DFT results

With DFT-PBEsol, we obtain for NiFe₄ (Fmmm) (+2% biaxial strain in the (001) plane) an average DOS within approximately ±0.2 eV of the Fermi level of 1.084 states/eV per atom, a spin polarization near E_F of 5.27 %, a highest spin moment of any atom of 2.401 μB and an average in-plane stress (tensile positive) of 6.189 GPa.
Calculations on SbP₄TaO₁₀ (Pc) with DFT-PBE (remark: without LO-TO splitting) yield an ω_max(Γ) of 971 cm⁻¹.
With PET-OMat-S (machine-learned potential), we obtain for Ag2SeTe (R-3m) an elastic stiffness constant C44 of 30.81 GPa, a Poisson's ratio (Voigt–Reuss–Hill average) of 0.377, a longitudinal sound velocity v_l (polycrystalline) of 3.383 km s⁻¹, a S-wave velocity of the polycrystalline material of 1.501 km s⁻¹ and a Debye temperature Θ_D from the average sound velocity of 177.5 K.
With DFT (LDA), we obtain for Al₃Ga₂Y₃N₈ (Pm) (remark: doubtful: it includes the strain energy of another functional's geometry) a formation energy from the elements of -1.4 eV per atom.
Calculations on CsCl-type nickel monosilicide with DFT (LDA) yield a V/N of 11 Å3/atom. As measured, NiSi (Pnma) has a volume of 12.15 Å³/atom (diffraction).
Calculations on LuSc2N3 (P-3m1) with DFT-PBE yield an average DOS within approximately ±0.2 eV of the Fermi level of 0.017 states/eV per atom.
With DFT-PBE, we obtain for TiZrBa₂O₆ (P4/mmm) (remark: doubtful) an electron effective mass m* of 0.71 m0.
Calculations on B2 GaNi with DFT-PBEsol yield a V/N of 12 Å3/atom. Experimentally, GaNi (Pm-3m) has a volume of 12.02 Å³/atom (diffraction).
With DFT (LDA), we obtain for TaNb3N4 (R-3m) an average DOS within approximately ±0.2 eV of the Fermi level of 0.433 states/eV per atom.
With DFT-PBEsol, we obtain for cadmoselite (cadmium(II) selenide) an isotropic shear modulus μ (Hill approximation) of 14.81 GPa, an isotropic Young's modulus in the Voigt–Reuss–Hill (VRH) scheme of 40.58 GPa, an elastic stiffness constant C11 of 72.96 GPa, an elastic stiffness constant C12 of 44.47 GPa and an elastic stiffness constant C13 of 37.97 GPa. As measured, it has a shear modulus of 15.29 GPa (polycrystal, 295 K, from pulse-echo speeds of sound), a Young's modulus of 50 GPa, a C11 of 74 GPa (hexagonal, class 6mm), a C12 of 45.16 GPa (hexagonal, single crystal, 298 K) and a C13 of 39.3 GPa (single crystal, 298 K).
Calculations on rock-salt germanium monoselenide with DFT-PBE yield a D_calc of 5.565 g cm⁻³, an avg. NN distance r_NN of 2.828 Å, a lattice constant a of 5.656 Å and a ⟨d_NN⟩ (Se site, 6-fold coordination) of 2.828 Å. In the lab, it shows a = 5.73 Å (high-temperature cubic B1). In the lab, GeSe (orthorhombic, Pnma) shows a density of 5.6 g/cm³ (298 K).
Calculations on VTaCdO₆ (P-1) (P-1 order with 67% unlike pairs) with PET-MAD-S 1.6+D3(BJ) (machine-learned potential) yield an isotropic shear modulus μ (Hill approximation) of 51.04 GPa, an isotropic Young's modulus in the Voigt–Reuss–Hill (VRH) scheme of 133.2 GPa, a maximum zone-centre vibrational frequency of the computational cell of 875.8 cm⁻¹, an energy relative to the ordered Cm structure of -7.948 meV atom⁻¹, a Poisson's ratio (Voigt–Reuss–Hill average) of 0.304 and a longitudinal sound velocity v_l (polycrystalline) of 5.263 km s⁻¹.
With DFT-PBE, we obtain for YCr5Fe7 (Imm2) a formation energy from the elements of 0.0 eV per atom.
Calculations on a nanosheet of tungsten disulphide (WS₂) (+1.6% uniaxial strain in its plane, at right angles to a shortest lattice vector) with GFN1-xTB (tight binding) yield a minimum optical phonon frequency ω_min at the Γ point (imaginary modes negative) of 303.3 cm⁻¹.
Calculations on K₄SbTaO₆ (P3) (-4.5% uniaxial strain along [0001], other dimensions held) with DFT-PBE yield a strain energy of 13.96 meV atom⁻¹ and a σ_uniaxial (tensile > 0) of -5.935 GPa.
With PET-OMat-S (machine-learned potential), we obtain for AlNa₅Se₂S₂ (P2₁) a formation energy from the elements of -1.1 eV per atom.
Calculations on tungsten trisulphide (WS₃) (P4/nmm) with DFT-PBE (remark: doubtful) yield a length of lattice vector c of 6.405 Å.
With CHGNet 0.3.0 (machine-learned potential), we obtain for Mg₄Pb₄S₇Se (Cm) (+1% biaxial strain in the (100) plane) (remark: doubtful: it relaxed to a cell whose proportions differ from the given one's by over 8%) a V/N of 28 Å3/atom.
With PBE+U, we obtain for Ni₃FeSr₆O₁₂ (R32) a lattice constant a of 9.646 Å and a length of lattice vector c of 10.86 Å.
With DFT-PBEsol, we obtain for strontium orthoplumbate (Sr₂PbO₄) (Pbam) (-0.75% uniaxial strain along [100]) a strain energy of 0.474 meV atom⁻¹ and a σ_uniaxial (tensile > 0) of -1.141 GPa.
Calculations on cubic perovskite AlBiO3 (Pm-3m) with DFT (LDA) (remark: doubtful: it includes the strain energy of another functional's geometry) yield a formation energy from the elements of -2.4 eV per atom.
With DFT-r2SCAN, we obtain for Al2NP (P3m1) (at 5 GPa) a calculated band gap E_g of 0.2 eV.
Calculations on monoclinic YLiO₂ (-1.2% biaxial strain in the (001) plane) with DFT-PBE (remark: doubtful) yield a hole effective mass m_h* harmonically averaged over directions of 1.426 m0.
Calculations on Sn₄GeSi₃ (R3m) (-1% biaxial strain in the (0001) plane) with GFN1-xTB (tight binding) yield a V/N of 27 Å3/atom.